Formula  Space group  System  experiment  Theory  Remark  Average volume per atom [Å³/atom]
cubic Ag1 Ge1 Mn1 Pt1  F-43m, No. 216  -  -  GGA-PBEsol  -  15.3
trigonal Be1 Cl2  P-3m1, No. 164  -  Be1 Cl2 (Ibam): volume 22.58 Å³/atom (diffraction)  PBE+D3(BJ)  -  17.4
cubic In1 Li2 Rh1  F-43m, No. 216  at 5 GPa  -  r2SCAN+SOC  -  14.5
cubic Hg4 Sc1 Y3  Im-3m, No. 229  -  -  PET-OMat-S (machine-learned potential)  -  24.9
cubic ordered Mg2Ge0.5Si0.5O4  F-43m, No. 216  -  -  GGA-PBEsol  -  9.8
γ2-CoZn13  -  -  volume 14.32 Å³/atom (diffraction)  GGA-PBEsol  -  13.7
Co3SeSi2S  R3m  -  -  GGA-PBEsol  -  12.8
tetragonal Sn  P4/nmm, No. 129  +1% uniaxial strain along [001]  unstrained Sn (I41/amd): volume 27.06 Å³/atom (298 K, diffraction)  LAK  doubtful: it relaxed to a cell whose proportions differ from the given one's by over 8%  31.5
InGa2AlO6  R3  +1% uniaxial strain along [0001]  -  MACE-MPA-0 (machine-learned potential)  -  10.4
rock-salt ZrN  Fm-3m  -  volume 11.99 Å³/atom (diffraction)  SevenNet-l3i5 (machine-learned potential)  -  12.3
rammelsbergite (NiAs2)  -  -  volume 16.29 Å³/atom (diffraction)  revPBE  -  17.4
tetragonal Cd2 Ga1 Ni3  P4/mmm, No. 123  -  -  GGA-PBEsol  -  13.6
monoclinic ordered In2S1.5Se1.5  P2/m, No. 10  -3% biaxial strain in the (001) plane  -  PBE+D3(BJ)  -  23.2
rhombohedral Ag1 Co1  R-3m, No. 166  -  -  GGA-PBE  -  14.6
orthorhombic ordered AlP0.25As0.5Sb0.25  Pmm2, No. 25  +2.4% uniaxial strain along [100]  -  GFN1-xTB (tight binding)  -  22.5
Pb6O  P-31c  -1% biaxial strain in the (0001) plane  -  GGA-PBEsol  -  26.3
L11 CoPt  -  -  CoPt (P4/mmm): volume 13.34 Å³/atom (diffraction)  GGA-PBEsol  -  13.1
low quartz (SiO2)  -  -  volume 12.54 Å³/atom (diffraction)  GGA-PBEsol  -  12.1
trigonal As2 Ba1 Sr1 Zn1  P3m1, No. 156  -  -  PET-MAD-S 1.6 (machine-learned potential)  -  29.4
orthorhombic Fe1 Rh1  Cmmm, No. 65  -  Fe1 Rh1 (Pm-3m): volume 13.41 Å³/atom (diffraction)  PET-OMat-S (machine-learned potential)  -  13.5
anatase TiO2  I4_1/amd, No. 141  -  volume 11.17 Å³/atom (diffraction)  GGA-PBEsol  -  11.4
hexagonal B2 Nb1  P6/mmm, No. 191  at 16 GPa  -  GGA-PBE  -  8.8
monoclinic ordered In0.1Ga0.1Al0.8As  Cm, No. 8  +2% biaxial strain in the (100) plane  -  PET-OMat-S (machine-learned potential)  -  24.8
monoclinic Hf1 Se8 Ta1 Zr2  P2/m, No. 10  -  -  optB88-vdW  -  25.0